Computed values

According to DFT-r2SCAN, C1 Ge1 Si6 (R3m) (+2.4% strain along the [1-100] axis, no transverse cell relaxation) (remark: without LO-TO splitting) has a top zone-centre optical mode of 736 1/cm. At the DFT-r2SCAN level, Ag5 Pd1 (P-62m) (remark: without LO-TO splitting) shows a top zone-centre optical mode of 173 1/cm. According to DFT-PBEsol, Bi1 O4 Y1 (C2/c) (remark: without LO-TO splitting) has a top zone-centre optical mode of 615 1/cm. At the DFT-PBEsol level, hexagonal ZrO (under +3.6% shear between [0001] and [1-100]) (remark: without LO-TO splitting) shows a top zone-centre optical mode of 541 1/cm. At the DFT-PBEsol level, Cr1 S1 (P63/mmc) (at the lattice parameters of CrSe) (remark: without LO-TO splitting) shows a top zone-centre optical mode of 248 1/cm. According to DFT-r2SCAN, In1 Nb1 O4 (Pnc2) ((001) in-plane biaxial strain of -1.2%) (remark: without LO-TO splitting) has a top zone-centre optical mode of 846 1/cm. Experiment gives unstrained In1 Nb1 O4 (P2/c) a highest zone-centre phonon of 817 cm⁻¹ (powder, Raman spectroscopy). According to DFT-r2SCAN, Al2 S1 Se2 (Cc) (remark: without LO-TO splitting) has a top zone-centre optical mode of 491 1/cm. At the DFT-r2SCAN level, S1 Sc1 (P-6m2) (remark: without LO-TO splitting) shows a top zone-centre optical mode of 309 1/cm. At the rVV10 level, γ-GeTe (Pnma) (+2% biaxial strain in the (001) plane) (remark: without LO-TO splitting) shows a top zone-centre optical mode of 146 1/cm. Experiment gives unstrained GeTe (rhombohedral, R3m) a highest zone-centre phonon of 140 cm⁻¹ (A1 mode, Raman). According to vdW-DF2, Lu1 Si1 (Cmcm) (remark: without LO-TO splitting) has a top zone-centre optical mode of 306 1/cm. At the DFT-r2SCAN level, Ge1 Ni2 (P63/mmc) ((11-20) in-plane biaxial strain of -1%) (remark: without LO-TO splitting) shows a top zone-centre optical mode of 301 1/cm. At the PET-OMat-S (machine-learned potential) level, ordered Sn0.4Si0.4Ge0.2 (R3m) (remark: without LO-TO splitting) shows a top zone-centre optical mode of 379 1/cm. At the MACE-MPA-0 (machine-learned potential) level, HfPdIn (Cmcm) (remark: without LO-TO splitting) shows a top zone-centre optical mode of 153 1/cm. At the DFT-r2SCAN level, Ca3FeCu2O6 (C2/m) (remark: without LO-TO splitting) shows a top zone-centre optical mode of 606 1/cm. According to optB88-vdW, Nb2C (P-3m1) (-3.6% uniaxial strain along [0001]) (remark: without LO-TO splitting) has a top zone-centre optical mode of 612 1/cm. According to DFT (LDA), alpha-Pt2Si (remark: without LO-TO splitting) has a top zone-centre optical mode of 323 1/cm. According to PET-OMat-S (machine-learned potential), Mg5 Ni1 O6 (C2/m) (remark: without LO-TO splitting) has a top zone-centre optical mode of 548 1/cm. At the DFT-PBEsol level, Al8 N1 P7 (P-4m2) (remark: without LO-TO splitting) shows a top zone-centre optical mode of 537 1/cm. At the EAM (force field) level, beta-TiCu3 (-3% uniaxial strain parallel to [010]) (remark: without LO-TO splitting) shows a top zone-centre optical mode of 289 1/cm. At the DFT-r2SCAN level, Al3 Nb1 Ti2 (Cmmm) (remark: without LO-TO splitting) shows a top zone-centre optical mode of 324 1/cm. At the DFT-PBEsol level, Cr1 Hf2 Mn3 (R-3m) (-1.5% uniaxial strain parallel to [1-100]) (remark: without LO-TO splitting) shows a top zone-centre optical mode of 354 1/cm. According to MEAM (force field), L12 MnNi3 (+2% strain along the [001] axis, no transverse cell relaxation) (remark: without LO-TO splitting) has a top zone-centre optical mode of 307 1/cm. According to DFT-PBEsol, As1 Au1 Si1 (R3m) (-1.5% uniaxial strain parallel to [11-20]) (remark: without LO-TO splitting) has a top zone-centre optical mode of 488 1/cm. At the DFT-PBEsol level, H1 I1 O1 Sr1 (P63mc) ((0001) in-plane biaxial strain of -1%) (remark: without LO-TO splitting) shows a top zone-centre optical mode of 3556 1/cm.